Simulation summary

BN (F-43m, no. 216); HSE06@PBE; calculated lowest direct bandgap 10.60 eV; vs experiment: BN (hexagonal (h-BN), P63/mmc): smallest direct gap = 6.4 eV (film, 300 K, photocurrent spectroscopy)
MgZnSeTe (R3m); PBEsol0; calculated lowest direct bandgap 2.051 eV
beta-SnS (Cmcm), +2% biaxial strain in the (001) plane; HSE12s; calculated lowest direct bandgap 1.204 eV; vs experiment: unstrained SnS (orthorhombic, Pnma): smallest direct gap = 1.3 eV
Pd4Te3SeBr8 (Cm, no. 8), on the lattice of Pd4Te3SeI8; rev-vdW-DF2; calculated lowest direct bandgap 0.936 eV
Ga5Al3Te3Se5 (P3m1, no. 156), at 2 GPa; GW (G₀W₀@r2SCAN); calculated lowest direct bandgap 1.788 eV
C15Bi2O15W3 (P-1, no. 2), at 0.5 GPa; HSE06 hybrid DFT; calculated lowest direct bandgap 2.751 eV
In2Ga2Te3Se3 (Cm); evGW@r2SCAN; calculated lowest direct bandgap 1.271 eV
Mo4SSe3Te4 (Cm, no. 8), at 4 GPa; PBE0@PBE; calculated lowest direct bandgap 2.041 eV
BaSrRhH5 (Imm2, no. 44), -1.2% uniaxial strain along [100]; r2SCAN meta-GGA; calculated lowest direct bandgap 0.827 eV
Ag2O3 (Fdd2, no. 43), -1% biaxial strain in the (100) plane; HSE06 hybrid DFT; calculated lowest direct bandgap 1.934 eV
InAlW2O8 (P-3m1); HSE06 hybrid DFT; calculated lowest direct bandgap 5.340 eV; median optical excitation energy 9.035 eV
Ca4Cu2S5O (C2/m, no. 12); HSE06 hybrid DFT (remark: doubtful); calculated lowest direct bandgap 0.804 eV
Ba2Al3InO8 (P3, no. 143), on the lattice of Ba2Al3GaO8; HISS; calculated lowest direct bandgap 5.581 eV
C4H10N2O4 (P212121, no. 19), -0.5% biaxial strain in the (001) plane; HSE06+D3; calculated lowest direct bandgap 6.719 eV; directionally averaged hole effective mass (harmonic mean) 4.747 m0; vs experiment: unstrained C4H10N2O4 (P212121): optical gap = 5.1 eV (single crystal, UV-vis absorbance and diffuse reflectance edge)
GeCl3F3Si (C2/m, no. 12); DD-r2SCANH; calculated lowest direct bandgap 8.889 eV
GaAsO3 (R3m); HSE06 hybrid DFT; calculated lowest direct bandgap 5.244 eV
InGaTe3 (P61); B1WC; calculated lowest direct bandgap 1.804 eV
SrC2 (P-1, no. 2); HSE06@PBE; calculated lowest direct bandgap 3.835 eV
KAlS2 (C2, no. 5); HSE06 hybrid DFT; calculated lowest direct bandgap 4.438 eV
PbZn5Se6 (P3m1), on the lattice of PbZn5S6; HSE06@PBE; calculated lowest direct bandgap 1.662 eV
LiBSe2 (I-42d, no. 122); M08-HX; calculated lowest direct bandgap 4.572 eV
BeCu2ZrS4 (I-42m); B3LYP; calculated lowest direct bandgap 2.711 eV
In3AlP2Sb2 (P-4m2, no. 115); HSE06 hybrid DFT; calculated lowest direct bandgap 0.815 eV
In2Ti2O7 (C2/m), +1% biaxial strain in the (001) plane; B1WC; calculated lowest direct bandgap 4.583 eV